Calculated properties

[AM05] Pb4S3Se (C2/m): formation energy = -0.51 eV per atom
[r2SCAN+rVV10] CaMg5Se6 (C2/m): formation energy = -1.60 eV per atom
[MACE-MPA-0 (machine-learned potential)] BiInCdMg (Pmmm, #47), uniaxial strain ∥ [001]: -2.4% (remark: doubtful: it relaxed to a cell whose proportions differ from the given one's by over 8%): wavenumber of the lowest-lying optical phonon at the Brillouin zone centre (negative if imaginary) = 25.53 cm⁻¹
[DFT-r2SCAN] Ta2Cr3Mn (R-3m): average volume per atom = 13.4 Å3/atom
[DFT (LDA)] Ga4Cr (Im-3m, #229) (remark: doubtful): density of electronic states g(E) within roughly 0.4 eV on either side of the Fermi level = 0.200 states/eV per atom
[DFT-r2SCAN] ZnIn2SiP4 (I-42m) (remark: without LO-TO splitting): highest phonon wavenumber at q = 0 (without LO–TO splitting) = 448 cm⁻¹
[DFT-HSE06] lithium niobate-type zinc metagermanate: formation energy = -1.61 eV per atom
[DFT-r2SCAN] Bi2STeSe (P2/m) (remark: doubtful: it includes the strain energy of another functional's geometry): formation energy = -0.38 eV per atom
[DFT-r2SCAN] SnCGe2 (P-4m2, #115), at the lattice parameters of SnSiGe2: density of electronic states g(E) within roughly 0.2 eV on either side of the Fermi level = 0.450 states/eV per atom
[DFT-HSE06] In3Co2Nb3 (P-62m, #189): wavenumber of the lowest-lying optical phonon at the Brillouin zone centre (negative if imaginary) = -514.9 cm⁻¹
[HSE06+D3(BJ)] 1T-HfSe2 (P-3m1), at 3 GPa: computed electronic band gap = 0.37 eV [expt.: HfSe2 (P-3m1) at ambient pressure: band gap 1.31 eV (20 K, transmittance and thermoreflectance)]
[DFT-PBEsol] Ga3AlN4 (I-42m), -4.5% uniaxial strain along [001]: computed electronic band gap = 2.26 eV [expt.: Al0.25Ga0.75N (alloy, amorphous): optical gap 4.1 eV (film, from transmission cutoff near 300 nm, UV-visible transmission)]